DFT results

monoclinic ordered Mg0.125Zn0.875O (Pm, no. 6), -0.5% [001] uniaxial strain; PBEsol; CBM effective mass 0.16 m₀
hexagonal HfIrSi (P-62m, no. 189); PBEsol; DOS near E_F (about ±0.2 eV) 0.465 states/eV per atom; G_VRH 118.8 GPa; isotropic Young's modulus in the Voigt–Reuss–Hill (VRH) scheme 304.6 GPa; elastic tensor component C11 409.7 GPa; elastic tensor component C12 153.4 GPa; elastic tensor component C13 152.6 GPa
orthorhombic In2AlN3 (Imm2, no. 44); PET-OMat-S (machine-learned potential); volume 14.0 Å³/atom
ReO3-type tungstic oxide; PBE; volume 14.1 Å³/atom [expt.: WO3 (P21/c): volume = 13.24 Å³/atom (diffraction)]
trigonal Zr2MoWFe8 (P3m1, no. 156); PBEsol (remark: doubtful); DOS near E_F (about ±0.4 eV) 1.281 states/eV per atom; spin polarization P close to the Fermi level 2.93 %; maximum spin magnetic moment on a single atom 1.224 Bohr magnetons
orthorhombic Ca3PSb (Pmm2, no. 25); HSE06@PBE; calculated lowest direct band-gap energy E_dir 0.996 eV
orthorhombic InAl3P2As2 (I212121, no. 24); GFN1-xTB (tight binding); ΔE vs. Pmm2 order -19.96 meV per atom
trigonal Na2MnN2 (P-3m1, no. 164); SevenNet-l3i5 (machine-learned potential); volume 14.3 Å³/atom
MgZnO2 (Cm), -3% biaxial strain in the (001) plane; rigid-ion Morse (force field); volume 11.6 Å³/atom
rhombohedral AgCrSeTe (R3m, no. 160), (0001)-plane biaxial strain: -1.5%; MACE-MPA-0 (machine-learned potential); volume 28.4 Å³/atom
hexagonal NiPd (P-6m2, no. 187); MACE-MPA-0 (machine-learned potential); volume 13.4 Å³/atom
trigonal CdZnSSe (P3m1, no. 156), (0001)-plane biaxial strain: -1.5%; LDA; strain along the (0001) plane normal 1.077 %